Computed values

MgAl2Se4 [I-42m] (-1.5% biaxial strain in the (001) plane) was studied in r²SCAN+D3(BJ) (remark: without LO-TO splitting), where its maximum zone-center phonon frequency (no LO-TO splitting) equals 433 cm⁻¹.
Cs$_{3}$TeO$_{3}$F$_{3}$ [R3] was studied in GGA-PBEsol (remark: without LO-TO splitting), where its maximum zone-center phonon frequency (no LO-TO splitting) equals 742 cm⁻¹.
KBr$_{2}$ [C2/m] (biaxial ε$_{∥}$ = +4.5%, (100) plane) was studied in HSE (remark: without LO-TO splitting), where its maximum zone-center phonon frequency (no LO-TO splitting) equals 197 cm⁻¹.
Within PBE0, Ca$_{4}$OS$_{3}$ [Pmn2$_{1}$] (shear strain of +1.2% between the [100] and [010] directions) (remark: without LO-TO splitting) is found to have a maximum zone-center phonon frequency (no LO-TO splitting) of 379 cm⁻¹.
Within GGA-PBEsol, ordered Sn$_{0.125}$Ge$_{0.625}$Si$_{0.25}$ [Cmm2] (biaxial ε$_{∥}$ = +3%, (001) plane) (remark: without LO-TO splitting) is found to have a maximum zone-center phonon frequency (no LO-TO splitting) of 358 cm⁻¹.
Nb$_{4}$PdAg [Cmmm] was studied in GGA-PBEsol (remark: without LO-TO splitting), where its maximum zone-center phonon frequency (no LO-TO splitting) equals 249 cm⁻¹.
Within GGA-PBEsol, CdHgTe2 [I-42d] (remark: without LO-TO splitting) is found to have a maximum zone-center phonon frequency (no LO-TO splitting) of 151 cm⁻¹.
Within HSE, Sc$_{2}$TiO$_{5}$ [Cmc2$_{1}$] (remark: without LO-TO splitting) is found to have a maximum zone-center phonon frequency (no LO-TO splitting) of 949 cm⁻¹.
Within r²SCAN, La$_{4}$Pd$_{2}$Zn$_{3}$Ag$_{3}$ [Fmm2] (remark: without LO-TO splitting) is found to have a maximum zone-center phonon frequency (no LO-TO splitting) of 179 cm⁻¹.
Within GGA-PBEsol, Nb$_{2}$VMo [Fm$\bar{3}$m] (remark: without LO-TO splitting) is found to have a maximum zone-center phonon frequency (no LO-TO splitting) of 258 cm⁻¹.
ScPdP [F$\bar{4}$3m] was studied in SevenNet-l3i5+D3(BJ) (machine-learned potential) (remark: without LO-TO splitting), where its maximum zone-center phonon frequency (no LO-TO splitting) equals 222 cm⁻¹.
Within PBE0, MgLa2GeO6 [R-3] (at 10 GPa) (remark: without LO-TO splitting) is found to have a maximum zone-center phonon frequency (no LO-TO splitting) of 795 cm⁻¹.
KNa$_{2}$SbSe$_{3}$S [Cm] was studied in GGA-PBEsol (remark: without LO-TO splitting), where its maximum zone-center phonon frequency (no LO-TO splitting) equals 358 cm⁻¹.
EuOH [R$\bar{3}$m] (-4.5% equibiaxial strain in (0001), other strain components zero) was studied in GGA-PBEsol (remark: without LO-TO splitting), where its maximum zone-center phonon frequency (no LO-TO splitting) equals 1053 cm⁻¹.
CaCdAsH [P63mc] (+1.5% uniaxial strain along [11-20]) was studied in GAM (remark: without LO-TO splitting), where its maximum zone-center phonon frequency (no LO-TO splitting) equals 1198 cm⁻¹.
Ba2SrIn [P4mm] was studied in HSE (remark: without LO-TO splitting), where its maximum zone-center phonon frequency (no LO-TO splitting) equals 92 cm⁻¹.
Within r²SCAN+rVV10, Ge2STe [R3m] (at 6 GPa) (remark: without LO-TO splitting) is found to have a maximum zone-center phonon frequency (no LO-TO splitting) of 229 cm⁻¹.
Within HSE, SnGe$_{4}$Si [Imm2] (remark: without LO-TO splitting) is found to have a maximum zone-center phonon frequency (no LO-TO splitting) of 382 cm⁻¹.
Within PET-MAD-S 1.6 (machine-learned potential), Ti$_{3}$WCu$_{2}$ [P4/mmm] (remark: without LO-TO splitting) is found to have a maximum zone-center phonon frequency (no LO-TO splitting) of 260 cm⁻¹.
In the lab, unstrained SnS2 (P-3m1) shows a highest zone-centre phonon of 339 cm⁻¹ (single crystal, room-temperature far-infrared reflectivity). 1T-stannic sulfide (uniaxial strain ∥ [11$\bar{2}$0]: +1.6%) was studied in r²SCAN+D3(BJ) (remark: without LO-TO splitting), where its maximum zone-center phonon frequency (no LO-TO splitting) equals 341 cm⁻¹.
Within GGA-PBEsol, TaNbMo [Imma] (remark: without LO-TO splitting) is found to have a maximum zone-center phonon frequency (no LO-TO splitting) of 374 cm⁻¹.
Sr$_{2}$Ir$_{2}$AlSi [P4mm] was studied in GGA-PBEsol (remark: without LO-TO splitting), where its maximum zone-center phonon frequency (no LO-TO splitting) equals 357 cm⁻¹.
LaZn2Al2 [P4/mmm] was studied in r²SCAN (remark: without LO-TO splitting), where its maximum zone-center phonon frequency (no LO-TO splitting) equals 298 cm⁻¹.
ordered ZnSe$_{0.25}$S$_{0.5}$Te$_{0.25}$ [Cm] (uniaxial strain ∥ [100]: +2.4%) was studied in HSE (remark: without LO-TO splitting), where its maximum zone-center phonon frequency (no LO-TO splitting) equals 286 cm⁻¹.